When the ruthenium germanide Ru$_{2}$Ge$_{3}$ in P$\bar{4}$c2, No. 116 is calculated with PBE0, the volume per atom is 15.0 Å^3/atom. When Ru2Ge3 (P-4c2) is measured, the volume is 14.76 Å³/atom (diffraction).
We ran revPBE+D3 on cubic Laves phase LaAl2 in Fd-3m and found that its volume per atom is 21.3 Å^3/atom.
When rock-salt YN in Fm-3m is calculated with rev-vdW-DF2, the volume per atom is 14.6 Å^3/atom. In experiments on it, the volume is 14.65 Å³/atom (diffraction).
We ran revTPSS on C15 CaAl$_{2}$ in Fd$\bar{3}$m, No. 227 and found that its volume per atom is 21.0 Å^3/atom. Experimentally, it has a volume of 21.49 Å³/atom (diffraction).
We ran HSE06+D3 on the sodium boride NaB$_{15}$ in Imma, No. 74 and found that its volume per atom is 7.6 Å^3/atom. In experiments on NaB15 (Imma), the volume is 7.92 Å³/atom (diffraction).
We ran LDA on B2 RuGa in Pm$\bar{3}$m, No. 221 and found that its volume per atom is 13.1 Å^3/atom. When it is measured, the volume is 13.64 Å³/atom (diffraction).
We ran BEEF-vdW on CdI2-type GeI$_{2}$ and found that its volume per atom is 40.5 Å^3/atom. Measurements on GeI2 (P-6m2) find a volume of 32.94 Å³/atom (diffraction).
When the chromium gallium carbide Cr$_{2}$GaC in P6$_{3}$/mmc, No. 194 is calculated with BLYP, the volume per atom is 11.8 Å^3/atom.
We ran AM05 on trirutile CoSb$_{2}$O$_{6}$ and found that its volume per atom is 11.4 Å^3/atom. Experiment gives it a volume of 11.14 Å³/atom (diffraction).
We ran B3LYP on thio-LISICON Li$_{4}$GeS$_{4}$ and found that its volume per atom is 19.3 Å^3/atom. Experiment gives it a volume of 18.59 Å³/atom (diffraction).
When Nowotny–Juza LiZnP is calculated with PBE0, the volume per atom is 15.6 Å^3/atom. As measured, LiZnP (F-43m) has a volume of 16.08 Å³/atom (diffraction).
We ran vdW-DF3-opt2 on NaCl-type YbP and found that its volume per atom is 21.6 Å^3/atom. In experiments on YbP (Fm-3m), the volume is 21.39 Å³/atom (diffraction).
When Ba$_{2}$ZnSi$_{2}$O$_{7}$ in C2/c, No. 15 is calculated with r2SCANh, the volume per atom is 14.8 Å^3/atom. Experimentally, Ba2ZnSi2O7 (C2/c) has a volume of 14.81 Å³/atom (293 K, diffraction).
We ran BEEF-vdW on CsNO$_{3}$ in P3$_{1}$, No. 144 and found that its volume per atom is 19.8 Å^3/atom. Experiment gives it a volume of 18.00 Å³/atom (diffraction).
We ran BLYP on hexagonal La2O3 in P-3m1 and found that its volume per atom is 17.3 Å^3/atom. In the lab, La2O3 (Ia-3) shows a volume of 18.62 Å³/atom (diffraction).
When ZrB12 in Fm-3m is calculated with r2SCAN+D4, the volume per atom is 7.7 Å^3/atom. In the lab, ZrB12 (Fm-3m) shows a volume of 7.81 Å³/atom (140 K, diffraction).
When tetragonal Mo$_{5}$Si$_{3}$ is calculated with r2SCAN+rVV10, the volume per atom is 14.1 Å^3/atom. Experimentally, Mo5Si3 (I4/mcm) has a volume of 14.17 Å³/atom (diffraction).
We ran r2SCAN+D3 on T′-Nd$_{2}$CuO$_{4}$ in I4/mmm, No. 139 and found that its volume per atom is 13.5 Å^3/atom. Experiment gives it a volume of 13.45 Å³/atom (20 K, diffraction).
We ran r²SCAN on Hg$_{3}$AsS$_{4}$Br in P6$_{3}$mc, No. 186 and found that its volume per atom is 26.1 Å^3/atom.
When w-AlN is calculated with r2SCAN+rVV10, the volume per atom is 10.4 Å^3/atom. Experiment gives it a volume of 10.43 Å³/atom (diffraction).
When the osmium oxide OsO$_{4}$ in C2/c, No. 15 is calculated with PBE+D3, the volume per atom is 16.7 Å^3/atom. In experiments on OsO4 (C2), the volume is 16.43 Å³/atom (diffraction).
When the lanthanum silicide La$_{3}$Si$_{2}$ in P4/mbm, No. 127 is calculated with PBE+D3, the volume per atom is 26.8 Å^3/atom.
When PbB$_{4}$O$_{7}$ in Pmn2$_{1}$, No. 31 is calculated with HSE, the volume per atom is 8.6 Å^3/atom. In the lab, it shows a volume of 8.58 Å³/atom (293 K, diffraction).
We ran GGA-PBE on Zr$_{2}$SnC MAX phase and found that its volume per atom is 18.2 Å^3/atom.
When UN in Fm-3m is calculated with OFR2, the volume per atom is 14.1 Å^3/atom. Experiment gives it a volume of 14.56 Å³/atom (diffraction).
We ran rVV10 on fcc Ca in Fm-3m and found that its volume per atom is 40.5 Å^3/atom. Experiment gives Ca (Fm-3m) a volume of 43.34 Å³/atom (diffraction).
We ran LDA on rutile CoF$_{2}$ and found that its volume per atom is 10.6 Å^3/atom. Experiment gives CoF2 (P42/mnm) a volume of 11.68 Å³/atom (diffraction).
When (NH4)6Sb4(SO4)3F12 in P3 is calculated with GGA-PBE (remark: it relaxed far from the starting structure), the volume per atom is 11.3 Å^3/atom.
When Mn3Ta2O8 in I41/a is calculated with HSE, the volume per atom is 12.0 Å^3/atom. When it is measured, the volume is 11.81 Å³/atom (100 K, diffraction).
We ran rev-vdW-DF2 on the lutetium cobalt carbide LuCoC$_{2}$ in Amm2, No. 38 and found that its volume per atom is 11.3 Å^3/atom.
When the Ni-Ti-Sn compound Ni$_{2}$TiSn in Fm$\bar{3}$m, No. 225 is calculated with optB88-vdW, the volume per atom is 14.3 Å^3/atom. As measured, it has a volume of 14.11 Å³/atom (diffraction).
We ran r²SCAN on NaCl-type CsH and found that its volume per atom is 32.8 Å^3/atom. Measurements on it find a volume of 32.40 Å³/atom (diffraction).